DFT results

r2SCAN+D3(BJ) gives monoclinic ordered GaSe₀.₆₂₅S₀.₃₇₅ [Cm] (-3.6% biaxial strain in the (100) plane) a mean atomic volume of 22.2 Å³ per atom.
vdW-DF-cx gives hexagonal silver ruthenium silicide AgRu₃Si₂ [P6/mmm] a mean atomic volume of 15.6 Å³ per atom.
EAM (force field) gives orthorhombic ordered W₀.₂₅Mo₀.₇₅ [Cmmm] (-4.5% uniaxial strain along [010]) a mean atomic volume of 15.5 Å³ per atom.
PET-OMat-S (machine-learned potential) predicts that trigonal ytterbium magnesium antimonide YbMg₂Sb₂ [P-3m1] (+0.75% biaxial strain in the (0001) plane) (remark: doubtful: it relaxed to a cell whose proportions differ from the given one's by over 8%) has a mean atomic volume of 27.2 Å³ per atom. In the lab, unstrained YbMg2Sb2 (P-3m1) shows a volume of 28.24 Å³/atom (diffraction).
SCAN predicts that tetragonal GeSi₂ [I-4m2] (+1% biaxial strain in the (001) plane) has a mean atomic volume of 21.1 Å³ per atom.
GGA-PBEsol gives ilmenite lithium niobate (+2.4% biaxial strain in the (10-10) plane) a mean atomic volume of 11.4 Å³ per atom. When unstrained LiNbO3 (R-3) is measured, the volume is 11.26 Å³/atom (diffraction).
r²SCAN predicts that cubic dititanium carbide has a mean atomic volume of 13.3 Å³ per atom.
DFT-LDA gives CsCl-type PdMg [Pm-3m] a mean atomic volume of 14.9 Å³ per atom. When it is measured, the volume is 15.78 Å³/atom (diffraction).
GGA-PBEsol predicts that orthorhombic ordered Sn₀.₂₅Ge₀.₅Si₀.₂₅O₂ [Cmmm] (-0.5% uniaxial strain along [100]) has a mean atomic volume of 9.6 Å³ per atom.
rev-vdW-DF2 gives monoclinic Au-In-Ag compound Au₃In₂Ag [C2/m] (at 2 GPa) a mean atomic volume of 19.5 Å³ per atom.
GGA-PBEsol predicts that monoclinic ordered In₀.₇₅Al₀.₂₅N [Pm] (-2% uniaxial strain along [100]) has a mean atomic volume of 14.0 Å³ per atom.
GGA-PBEsol predicts that Li4ZrTiSi2O10 [P4mm] (-2.4% biaxial strain in the (001) plane) has a mean atomic volume of 10.3 Å³ per atom.
GFN1-xTB (tight binding) gives monoclinic ordered Ga₀.₇₅Al₀.₂₅P [Cm] (-1% biaxial strain in the (010) plane) a mean atomic volume of 21.9 Å³ per atom.
PET-OMAD-S (machine-learned potential) predicts that trigonal ordered Bi₂Se₀.₇₅S₀.₂₅ [P3m1] (+0.8% uniaxial strain along [0001]) has a mean atomic volume of 29.8 Å³ per atom.
PW91 gives Li4H3O3Br [P21/m] a mean atomic volume of 12.5 Å³ per atom. Measurements on it find a volume of 12.19 Å³/atom (diffraction).
GGA-PBE gives hexagonal ordered InGa₀.₅Al₀.₅O₃ [P-6m2] (-3% biaxial strain in the (0001) plane) a mean atomic volume of 11.2 Å³ per atom.
PET-MAD-S 1.6 (machine-learned potential) predicts that rhombohedral ordered Hg₀.₅Zn₀.₅Se₀.₅Te₀.₅ [R3m] has a mean atomic volume of 29.0 Å³ per atom.
GFN1-xTB (tight binding) predicts that trigonal ordered W₀.₅Mo₀.₅SSe [P3m1] has a mean atomic volume of 18.3 Å³ per atom.
DFT-LDA predicts that orthorhombic In₂GaSb₂Bi [Imm2] (-3% uniaxial strain along [001]) has a mean atomic volume of 32.8 Å³ per atom.
SevenNet-l3i5 (machine-learned potential) gives monoclinic lutetium scandium titanium oxide LuScTi₂O₇ [C2] a mean atomic volume of 13.9 Å³ per atom.
GGA-PBE predicts that ZrAl5C6 [C2/m] has a mean atomic volume of 10.4 Å³ per atom.
r²SCAN predicts that zinc-blende HgSe [F-43m] (-1.2% biaxial strain in the (111) plane) has a mean atomic volume of 29.2 Å³ per atom. When unstrained HgSe (F-43m) is measured, the volume is 28.07 Å³/atom (diffraction).
PET-OMat-S+D3(BJ) (machine-learned potential) gives orthorhombic germanium dioxide (GeO₂) [Pccn] a mean atomic volume of 16.3 Å³ per atom. In experiments on GeO2 (P42/mnm), the volume is 9.26 Å³/atom (diffraction).
GGA-PBE gives tetragonal GeSc₂Se₂Te₂ [I-4m2] (-1.2% biaxial strain in the (001) plane) a mean atomic volume of 25.9 Å³ per atom.